Crystal & Space group & System & Theory & Remark & Result & expt. \\
\hline
rhombohedral CaBiO3 & R3 & substitutional Na impurity at the Ca site (site 2 of 2), doped with 12.5% sodium & PBEsol+D3(BJ) & - & total spin moment ms of the cell 0.976 Bohr magnetons; highest spin moment of any atom 0.060 Bohr magnetons & - \\
monoclinic ZnN2F2 & C2/m & substitutional Ga impurity at the Zn site, substitution level 1/7 & r2SCAN+D3(BJ)-ATM & doubtful: the cell isn't fully relaxed & ΔE_sub 1.8 eV & - \\
tetragonal Ag2Au2GeSb3 & P4/mmm & - & r2SCAN & - & density ρ 9.642 g/cc; nearest-neighbor distance averaged over all atoms 2.821 Å; cell parameter a 5.642 Å; length of lattice vector c 5.668 Å; average bond length from Au to its 6 closest atoms 2.825 Å; average bond length from Ag to its 6 closest atoms 2.825 Å & - \\
trigonal Mg2HfPt3(10-10) & P-3m1 & 11.8 Å slab & r2SCAN & - & WF 3.8 eV & - \\
rhombohedral MgIn2GeO6 & R3 & - & RS-DDH & - & theoretical maximum gap around the Fermi energy 4.494 eV; theoretical energy gap between occupied and unoccupied states 4.494 eV & - \\
ZrTiMoIr & F-43m & neutral Ti-on-Ir antisite, 32-atom cell & HISS & - & near-Fermi-level density of states (DOS, window half-width ≈ 0.4 eV) 0.448 states/eV per atom & - \\
Mg2RhAl3 & R-3m & - & LDA & - & near-Fermi-level density of states (DOS, window half-width ≈ 0.4 eV) 0.346 states/eV per atom & - \\
monoclinic PdNiSn4 & P21/c & - & r2SCAN+rVV10 & doubtful: it includes the strain energy of another functional's geometry & enthalpy of formation -0.2 eV atom⁻¹ & - \\
chalcopyrite AgGaSe2 & I-42d & Ge substituting for Se, 6.25% Ge & HSE06 & - & length of lattice vector c 11.07 Å; doped-site bond distance d_avg, averaged over the 4 nearest neighbours 2.490 Å; per-atom volume change ΔV/V0 -0.476 % & - \\
cubic SrTiO3 & Pm-3m & Si substituting for O, 1 in 24 & r2SCAN+rVV10 & - & ΔE_sub 12.0 eV & - \\
Y3FeAl3Sn2 & P-62m & - & PET-OMat-S (machine-learned potential) & - & lowest ω_opt(Γ) (< 0 if imaginary) 100.8 cm⁻¹ & - \\
wurtzite InAs & P63mc & - & HSE06 & - & theoretical maximum gap around the Fermi energy 0.521 eV; theoretical energy gap between occupied and unoccupied states 0.521 eV & InAs (wurtzite, P63mc): band gap = 0.44 eV (nanostructure, 300 K, polarized photocurrent spectroscopy) \\
ZrSiO4 & I41/amd & C substituting for O, 1 in 24 & r2SCAN & - & total spin moment ms of the cell 2 Bohr magnetons; highest spin moment of any atom 0.917 Bohr magnetons & - \\
monoclinic MgY3Rh8 & Cm & neutral Rh antisite on the Y site (next to 3 Mg, 12 Rh and 1 Y), 36 atoms per supercell & HSEsol & - & near-Fermi-level density of states (DOS, window half-width ≈ 0.4 eV) 0.567 states/eV per atom & - \\
orthorhombic Sr2OTe(100) & Cmcm & 10.6 Å slab & HSE06 & - & specific surface energy 0.7 J/m2 & - \\
Hf2Ta3Mo3C8 & P1 & neutral Mo vacancy (site 2 of 3), 32-atom cell, from the pure elements & PET-MAD-S 1.6 (machine-learned potential) & - & formation energy 2.6 eV & - \\
chalcopyrite AgGaS2 & I-42d & substitutional Bi impurity at the Ga site, substitution level 1/8 & WC & - & theoretical maximum gap around the Fermi energy 1.008 eV; theoretical energy gap between occupied and unoccupied states 1.008 eV & undoped AgGaS2 (chalcopyrite, I-42d): band gap = 2.63 eV (direct) \\
Sc3Fe2RuSi3 & Amm2 & - & OFR2 & - & near-Fermi-level density of states (DOS, window half-width ≈ 0.4 eV) 0.534 states/eV per atom; electron spin polarization in an energy window around EF -10.87 %; highest spin moment of any atom 0.574 Bohr magnetons & - \\
monoclinic Ba2CaIn2Sb4 & C2/m & neutral Sb-site vacancy (7-fold site), 36 atoms per supercell & HSE06 & - & near-Fermi-level density of states (DOS, window half-width ≈ 0.4 eV) 0.179 states/eV per atom & - \\
Ba4Mg3 & I4/mmm & - & LDA & doubtful: it includes the strain energy of another functional's geometry & enthalpy of formation 0.0 eV atom⁻¹ & - \\
monoclinic MgCrO4 & C2/m & neutral O-site vacancy (site 2 of 5), 24 atoms per supercell & TM & - & total spin moment ms of the cell 1.996 Bohr magnetons; highest spin moment of any atom 1.820 Bohr magnetons & - \\
tetragonal ScNi2B2C(100) & I4/mmm & 6.7 Å slab & vdW-DF3-opt2 & - & WF 4.6 eV & - \\
tetragonal Ir5ZnAl4(110) & P4/mmm & 8.4 Å slab & r2SCAN & - & near-Fermi-level density of states (DOS, window half-width ≈ 0.2 eV) 0.484 states/eV per atom & - \\
triclinic Co2NiCu3Al6 & P1 & substitutional Mg impurity at the Cu site (site 2 of 3), substitution level 1/9 & HSE06 & doubtful & total spin moment ms of the cell 6.715 Bohr magnetons & - \\
Pd2Si & P31m & - & LDA & - & near-Fermi-level density of states (DOS, window half-width ≈ 0.4 eV) 0.214 states/eV per atom & - \\
monoclinic ScIn3S6 & P21/m & neutral In-site vacancy (site 2 of 3), 40 atoms per supercell & HSE06 & doubtful & total spin moment ms of the cell 0.000 Bohr magnetons; highest spin moment of any atom 0.000 Bohr magnetons & - \\
trigonal MgPb3Sn2Se6 & P3m1 & neutral Mg antisite on the Sn site (site 1 of 2), supercell size: 36 atoms, reference: pure elements & HSE06 & doubtful: it includes the strain energy of another functional's geometry & formation energy -1.8 eV & - \\
orthorhombic Cd3Zn5Te8 & Pmm2 & substitutional I impurity at the Te site (site 5 of 6), substitution level 1/16 & HSE06 & - & theoretical maximum gap around the Fermi energy 1.716 eV; theoretical energy gap between occupied and unoccupied states 0.000 eV & - \\
NbO & Pm-3m & Sc substituting for Nb, 1 in 12 & r2SCAN & - & ΔE_sub -1.6 eV & - \\
CsYbI3 & Pnma & (001) surface, 12.5 Å film & PBEsol & - & ionization energy 3.6 eV & - \\
Ca2LaYGa4Si2Ge2 & C2/m & - & PBEsol & - & average volume per atom 21 A^3/atom & - \\
orthorhombic Zr2ZnO & Cmcm & - & r2SCAN & - & enthalpy of formation -1.5 eV atom⁻¹ & - \\